When AlAuHf in #216 is calculated with HSE06, the heat of formation is -0.58 eV atom⁻¹.

We ran r2SCAN on FORu in #31 and found that its current spin polarization along the optimal direction is 0.0 %, its maximum altermagnetic splitting ΔE_max is 0.00 eV, its average AM spin splitting is 0.000 eV and its energy of the lowest non-altermagnetic order relative to the lowest altermagnetic order is -4.3 meV per magnetic atom.

We ran r2SCAN on BaFe(CO3)2 in R-3 and found that its density ρ is 4.17 g/cc, its decomposition energy (negative if stable) is 28 meV/atom and its atomisation energy per atom is 5.82 eV atom⁻¹.

We ran PBE on Cs2O in #205 and found that its cell volume per atom is 32.9 A^3/atom. Experiment gives Cs2O (R-3m) a volume of 33.10 Å³/atom (diffraction).

We ran r2SCAN on FeRuTe4 in #10 and found that its incompressibility is 105 GPa.

We ran PBEsol+DMFT at 1200 K with a fixed double counting, paramagnetic on Co3Ge2Mn2Ni in #224 (double counting: fixed, kelvin: 1200) and found that its E_g (DMFT, paramagnetic) is 0.0 eV, its largest long-time local moment (z component, paramagnetic DMFT) is 3.4 μ_B and its max. local √⟨m_z²⟩ (DMFT) is 3.54 μ_B.

We ran r2SCAN on CuGaLaO5Sr in #8 and found that its net spin moment is 0.00 Bohr magnetons per atom.

When SnYZn in #156 is calculated with r2SCAN, the heat of formation is -0.65 eV atom⁻¹.

When H4TiZr in #123 is calculated with HSE06, the theoretical VBM–CBM gap is 0.00 eV.

We ran a test of r²SCAN's magnetic order (no splitting calculated) on FFeH2O2 in #1 and found that its HSE06 mean altermagnetic band splitting is 0.000 eV.

We ran PBE on CsBa2I5 in Cmcm and found that its theoretical smallest valence-to-conduction band separation at the same k-point is 4.01 eV.

When Yb2Si2O7 in C2/m is calculated with r2SCAN, the density ρ is 6.14 g/cc, the decomposition energy (negative if stable) is -31 meV/atom and the atomisation energy per atom is 6.32 eV atom⁻¹. Experiment gives it a density of 5.99 g/cm³ (directly measured density).

We ran r²SCAN+U on TbMnMoO6 in C2/m (remark: 4f moments left out) and found that its net spin moment is 0.00 Bohr magnetons per atom.

When CaGa2P2 in #194 is calculated with HSE06, the net spin moment is 0.00 Bohr magnetons per atom.

When CoO5Ti2 in #63 is calculated with r²SCAN+U, the net spin moment is 0.00 Bohr magnetons per atom.

When FeHfTe in #164 (no spin) is calculated with r²SCAN+rVV10, the theoretical VBM–CBM gap is 0.00 eV.

When C6CuLi3 in #12 is calculated with PBE, the net spin moment is 0.00 Bohr magnetons per atom.

We ran r2SCAN on Be2MnNi3 in #123 and found that its heat of formation is -0.40 eV atom⁻¹.

When RbAlSb2 in P-421m is calculated with HSE06, the theoretical VBM–CBM gap is 1.78 eV.

When Li2LuO4Sc in #13 is calculated with DD-r²SCANH with spin-orbit coupling, the theoretical VBM–CBM gap is 7.06 eV.

We ran r²SCAN+U on Cs2MnF3 in C2/m and found that its heat of formation is -2.54 eV atom⁻¹.

We ran r2SCAN on Ca3Fe2LiN3 in #66 and found that its maximum local magnetic moment is 2.31 μ_B, its magnetic polarization J is 0.00 T and its energy advantage of parallel spin alignment over the best alternative arrangement is -207 meV per magnetic atom.

When CsF3V in #194 (element: V) is calculated with PBEsol+U+V (U and V by linear response), the maximum local magnetic moment (PBEsol+U+V) is 2.23 μ_B.

When CrNaO4Si in #1 is calculated with PBE, the maximum local magnetic moment is 2.24 μ_B, the magnetic polarization J is 0.00 T and the energy advantage of parallel spin alignment over the best alternative arrangement is -127 meV per magnetic atom.

We ran r2SCAN on Co2PSi in #31 and found that its density ρ is 6.50 g/cc, its atomisation energy per atom is 4.88 eV atom⁻¹ and its D(E_F) is 0.18 per eV per atom.

When Li2PdSc in #216 is calculated with PBE, the density ρ is 4.06 g/cc, the atomisation energy per atom is 3.10 eV atom⁻¹ and the D(E_F) is 0.71 per eV per atom.

We ran optB86b-vdW on Fr2PtTe2 in #71 and found that its cell volume per atom is 38.8 A^3/atom.

We ran r2SCAN on RbInH in R-3m and found that its cell volume per atom is 28.8 A^3/atom.

When BaK2O6Os in #148 is calculated with r2SCAN, the net spin moment is 0.00 Bohr magnetons per atom.

We ran r2SCAN on Nd2Fe14Co3C3 in R-3m (remark: 4f moments left out) and found that its net spin moment is 1.90 Bohr magnetons per atom.

When LuScPt2 in Fm-3m is calculated with PBE, the heat of formation is -1.21 eV atom⁻¹.

We ran r²SCAN+rVV10 on K2Nb4O17Rb2V2 in #164 and found that its heat of formation is -2.72 eV atom⁻¹.